r2SCAN+U run on γ-Ti3O5 (space group C2/c, No. 15) finished: calculated energy gap = 0.10 eV [experimental value: Ti3O5 (C2/m): band gap = 0.3 eV (single crystal, 295 K, onset of optical conductivity from polarized reflectivity)]
r²SCAN run on orthorhombic Cu2CdIn2Se5 (space group C2221, No. 20) finished: calculated energy gap = 0.12 eV
DD-r2SCANH with spin-orbit coupling run on orthorhombic K2CuP (space group Cmcm, No. 63) finished: calculated energy gap = 2.30 eV
r2SCANh run on tetragonal Cd2SnGeP4 (space group I-4, No. 82) finished: calculated energy gap = 1.53 eV